| Compound | Space group | System | measured | Theory | Remark | Result |
|---|---|---|---|---|---|---|
| trigonal ClNa2O8P | P3, No. 143 | - | - | SevenNet-0 (machine-learned potential) | - | volume per atom 24 Å³ per atom |
| orthorhombic BaO6SrTiZr | Pmm2, No. 25 | +1.5% uniaxial strain along [001] | - | DFT (PBEsol) | - | volume per atom 14 Å³ per atom |
| trigonal BaSe2Zn | P3m1, No. 156 | at 2 GPa | - | DFT (PBE) | - | volume per atom 32 Å³ per atom |
| trigonal HfN3NbZr | P3m1, No. 156 | - | - | PET-OMat-S (machine-learned potential) | without LO-TO splitting | maximum zone-center phonon frequency (no LO-TO splitting) 520 cm-1 |
| rock-salt PbTe | - | +2% uniaxial strain along [001] | - | revPBE | - | strain energy 3.848 meV/atom; uniaxial stress (tension positive) 1.640 GPa |
| monoclinic N6Ti5Zr | C2/m, No. 12 | - | - | DFT (PBE) | - | volume per atom 10 Å³ per atom |
| orthorhombic ordered Cd0.5Zn0.5Te | Pmm2, No. 25 | +1.5% biaxial strain in the (001) plane | - | DFT (PBEsol) | - | theoretical minimum direct band gap 0.732 eV |
| CdZn3SSe3 | R3m | - | - | DFT-LDA | - | electron effective mass m* 0.10 mₑ |
| tetragonal GeSeTh | I4/mmm, No. 139 | - | - | PET-MAD-S 1.6 (machine-learned potential) | without LO-TO splitting | maximum zone-center phonon frequency (no LO-TO splitting) 196 cm-1 |
| monoclinic ClO8Pb2Se2V | P2_1, No. 4 | - | - | DFT-LDA | - | hole effective mass (harmonic mean over directions) 2.476 mₑ |
| InSbSe2Te | - | sheet | - | DFT (PBE) | doubtful | EA 5.0 eV |
| rhombohedral B2Se3 | R-3c, No. 167 | - | - | GLLB-SC | - | theoretical energy gap 1.9 eV |
| ScPb2TaO6 | Pmm2 | - | - | DFT (PBEsol) | - | theoretical minimum direct band gap 2.652 eV |
| orthorhombic F4Ni3O2 | Pmn2_1, No. 31 | - | - | DFT (PBE) | not the ground state | theoretical energy gap 0.0 eV |
| TaWMo3Cu | R3m | - | - | MACE-MPA-0 (machine-learned potential) | without LO-TO splitting | maximum zone-center phonon frequency (no LO-TO splitting) 294 cm-1 |
| CrSe2 | P-3m1 | - | - | DFT-LDA | - | volume per atom 19 Å³ per atom |
| trigonal GeS3Sn2 | P-3m1, No. 164 | - | - | PET-OMAD-S (machine-learned potential) | without LO-TO splitting | maximum zone-center phonon frequency (no LO-TO splitting) 224 cm-1 |
| LuGaPAs | Pmm2 | +1.6% biaxial strain in the (010) plane | - | DFT (PBEsol) | - | volume per atom 26 Å³ per atom |
| Pb3CdSn2Se6 | Cmmm | - | - | DFT (r2SCAN) | doubtful | density of states N(E) averaged over approximately E_F ± 0.4 eV 0.040 states/eV per atom |
| rhombohedral NiRuSi4 | R-3m, No. 166 | - | - | DFT (PBE) | - | ΔE_f -0.3 eV/atom |
| tetragonal AlO6Sr2Ta | P4/mmm, No. 123 | - | - | DFT (r2SCAN) | - | theoretical energy gap 1.4 eV |
| cubic Ba2BiO6Ta | - | - | - | DFT (PBEsol) | - | cell parameter a 8.589 Å; mass per unit volume 7.973 g/cm3; average nearest-neighbor distance 2.229 Å |
| α-quartz SiO2 | P3221 | - | formation enthalpy = -911 kJ/mol (α quartz, 298.15 K) | DFT (PBE) | - | ΔE_f -2.8 eV/atom |
| hexagonal Cd5Co5Sr2 | P-6m2, No. 187 | - | - | SevenNet-l3i5 (machine-learned potential) | - | wavenumber of the lowest-lying optical phonon at the Brillouin zone centre (negative if imaginary) 35.83 cm-1 |
| LiMg7 | P-6m2 | - | - | PET-OMat-S (machine-learned potential) | - | elastic tensor component C44 18.98 GPa; polycrystalline Poisson's ratio ν (Hill average) 0.243; longitudinal wave velocity of the polycrystalline aggregate 5.857 km/s; polycrystalline transverse sound velocity 3.411 km/s; elastic-constant Debye temperature T_D 401.1 K |
| monoclinic MoPtS4 | P2/m, No. 10 | - | - | DFT-LDA | - | volume per atom 17 Å³ per atom |
| tetragonal ordered Mg0.5Zn0.5Te | P-4m2, No. 115 | +1.6% biaxial strain in the (110) plane | - | SCAN | - | hole effective mass (harmonic mean over directions) 0.307 mₑ |
| tetragonal InO4V | P-42_1m, No. 113 | on the lattice of GaVO4 | - | PBE0 | - | theoretical minimum direct band gap 3.119 eV |
| trigonal Cr2PtSe2Te4 | P3m1, No. 156 | - | - | revPBE | - | density of states N(E) averaged over approximately E_F ± 0.2 eV 0.415 states/eV per atom; electron spin polarization in an energy window around E_F 38.86 %; max. atomic spin moment m_s 2.696 μB |
| monoclinic AgAu2Co | C2/m, No. 12 | -0.8% uniaxial strain along [100] | - | PET-OMat-S (machine-learned potential) | - | strain energy 0.219 meV/atom; uniaxial stress (tension positive) -0.544 GPa |
| rock-salt PbSe | Fm-3m, No. 225 | at 1 GPa | PbSe (rocksalt, Fm-3m) at ambient pressure: smallest direct gap = 0.29 eV (300 K) | LDA (VWN) | - | theoretical minimum direct band gap 0.216 eV |
| breithauptite (NiSb) | P63/mmc | started as P63/mmc | volume = 17.22 Å³/atom (diffraction) | DFT (PBE) | - | volume per atom 18 Å³ per atom |